## GaInO₂, two-dimensional (2D) nanosheet
PBE+D3(BJ) results
a-axis lattice constant: 3.252 Å
average distance from each atom to its closest neighbor: 2.039 Å
vertical distance between the top and bottom atoms: 4.240 Å

## GeBi₂SeTe₃, two-dimensional (2D) nanosheet, bilayer, 180° twist, Te on top of Se
rev-vdW-DF2 results
a-axis lattice constant: 4.259 Å
average distance from each atom to its closest neighbor: 2.999 Å
vertical distance between the top and bottom atoms: 25.09 Å
vertical separation of the two layer centers: 14.07 Å

## WS₂, two-dimensional (2D) nanosheet
r²SCAN+rVV10 results
a-axis lattice constant: 3.173 Å
average distance from each atom to its closest neighbor: 2.408 Å
vertical distance between the top and bottom atoms: 3.127 Å

## In₂CuAgSe₄ (space group I4̄)
PBE results
a-axis lattice constant: 6.003 Å
lattice parameter c: 12.02 Å
ρ_calc: 5.497 g cm⁻³
average distance from each atom to its closest neighbor: 2.526 Å
mean bond length at the Se site for 4-fold coordination: 2.603 Å

## Zr₃HfN₄ (space group Cmmm)
r2SCAN results
a-axis lattice constant: 6.469 Å
unit-cell edge length b: 9.141 Å
lattice parameter c: 3.228 Å
ρ_calc: 8.842 g cm⁻³
average distance from each atom to its closest neighbor: 2.264 Å
mean bond length at the N site for 6-fold coordination: 2.285 Å

## MoSTe, two-dimensional (2D) nanosheet, bilayer, 180° twist, S on top of Mo
PBE+D3(BJ) results
a-axis lattice constant: 3.317 Å
average distance from each atom to its closest neighbor: 2.516 Å
vertical distance between the top and bottom atoms: 9.824 Å
vertical separation of the two layer centers: 6.434 Å

## BeSiCS, two-dimensional (2D) nanosheet, bilayer, 180° twist, S on top of C
PBE+D3(BJ) results
a-axis lattice constant: 3.207 Å
average distance from each atom to its closest neighbor: 1.890 Å
vertical distance between the top and bottom atoms: 9.696 Å
vertical separation of the two layer centers: 6.550 Å

## cubic AlP
PBEsol results
a-axis lattice constant: 5.471 Å
ρ_calc: 2.351 g cm⁻³
average distance from each atom to its closest neighbor: 2.369 Å
mean bond length at the P site for 4-fold coordination: 2.369 Å
experiment: a = 5.45 Å (300 K), density = 2.4 g/cm³ (cubic, 300 K)

## IrO₂, two-dimensional (2D) nanosheet, two monolayers stacked with a 180° twist, oxygen above oxygen
r²SCAN+D3(BJ) results
a-axis lattice constant: 3.125 Å
average distance from each atom to its closest neighbor: 2.017 Å
vertical distance between the top and bottom atoms: 6.459 Å
vertical separation of the two layer centers: 4.645 Å

## AgCu2Au (space group P3m1)
PBEsol results
a-axis lattice constant: 2.769 Å
lattice parameter c: 8.755 Å
ρ_calc: 12.34 g cm⁻³
average distance from each atom to its closest neighbor: 2.597 Å
mean bond length at the Au site for 12-fold coordination: 2.802 Å

## BiSbTe₃, two-dimensional (2D) nanosheet
PBE+D3(BJ) results
a-axis lattice constant: 4.290 Å
average distance from each atom to its closest neighbor: 3.051 Å
vertical distance between the top and bottom atoms: 7.500 Å

## TaBiPb₂O₆ (space group Amm2)
PBEsol results
a-axis lattice constant: 8.058 Å
unit-cell edge length b: 6.337 Å
lattice parameter c: 6.499 Å
ρ_calc: 9.009 g cm⁻³
average distance from each atom to its closest neighbor: 2.066 Å
mean bond length at the Pb site for 3-fold coordination: 2.367 Å

## ReScSr₂O₆ (space group Fm3̄m)
PBEsol results
a-axis lattice constant: 7.972 Å
ρ_calc: 6.587 g cm⁻³
average distance from each atom to its closest neighbor: 2.122 Å
mean bond length at the Sr site for 12-fold coordination: 2.819 Å

## Tl2O, sheet, two layers, parallel, Tl over O
r2SCAN results
a-axis lattice constant: 3.529 Å
average distance from each atom to its closest neighbor: 2.541 Å

## NiAs-type BiNi (space group P6₃/mmc)
r2SCAN results
a-axis lattice constant: 4.123 Å
lattice parameter c: 5.231 Å
ρ_calc: 11.55 g cm⁻³
average distance from each atom to its closest neighbor: 2.666 Å
mean bond length at the Bi site for 6-fold coordination: 2.716 Å
experiment: a = 4.07, c = 5.35 Å (NiAs type)

## B2AsSb (space group R3m)
PBEsol results
a-axis lattice constant: 3.543 Å
lattice parameter c: 17.39 Å
ρ_calc: 5.752 g cm⁻³
average distance from each atom to its closest neighbor: 2.116 Å
mean bond length at the As site for 4-fold coordination: 2.126 Å

## Sn₂WZrS₈ (space group C2/m)
r2SCAN results
a-axis lattice constant: 12.67 Å
unit-cell edge length b: 7.439 Å
lattice parameter c: 7.149 Å
ρ_calc: 4.525 g cm⁻³
average distance from each atom to its closest neighbor: 2.482 Å
lattice parameter β (conventional cell): 123.1 deg

## Ga₄PAsSb₂ (space group Cm)
r2SCAN results
a-axis lattice constant: 13.75 Å
unit-cell edge length b: 4.137 Å
lattice parameter c: 7.167 Å
ρ_calc: 5.197 g cm⁻³
average distance from each atom to its closest neighbor: 2.462 Å
lattice parameter β (conventional cell): 100.0 deg

## C15 Ir₂Y (space group Fd3̄m)
PBEsol results
a-axis lattice constant: 7.495 Å
ρ_calc: 14.94 g cm⁻³
average distance from each atom to its closest neighbor: 2.802 Å
mean bond length at the Ir site for 6-fold coordination: 2.650 Å
experiment: a = 7.524 Å (diffraction)

## GaInSSe, two-dimensional (2D) nanosheet, untwisted bilayer, Se facing a hollow of the other layer
PBE+D3(BJ) results
a-axis lattice constant: 3.801 Å
average distance from each atom to its closest neighbor: 2.513 Å
vertical distance between the top and bottom atoms: 13.07 Å
vertical separation of the two layer centers: 8.028 Å

## InSb
PBE results
a-axis lattice constant: 6.636 Å
ρ_calc: 5.376 g cm⁻³
average distance from each atom to its closest neighbor: 2.874 Å
mean bond length at the In site for 4-fold coordination: 2.874 Å
experiment: a = 6.479 Å (298 K), density = 5.775 g/cm³ (cubic, 300 K)

## SnS₂, two-dimensional (2D) nanosheet
PBE+D3(BJ) results
a-axis lattice constant: 3.658 Å
average distance from each atom to its closest neighbor: 2.581 Å
vertical distance between the top and bottom atoms: 2.967 Å

## Bi₂MnTe₄, two-dimensional (2D) nanosheet, bilayer, 0° twist, Te atop Te
PBE+D3(BJ) results
a-axis lattice constant: 4.256 Å
average distance from each atom to its closest neighbor: 2.967 Å
vertical distance between the top and bottom atoms: 25.45 Å
vertical separation of the two layer centers: 14.59 Å

## In₂SeS, two-dimensional (2D) nanosheet, bilayer, 180° twist, Se on top of In
PBE+D3(BJ) results
a-axis lattice constant: 3.939 Å
average distance from each atom to its closest neighbor: 2.593 Å
vertical distance between the top and bottom atoms: 13.53 Å
vertical separation of the two layer centers: 8.252 Å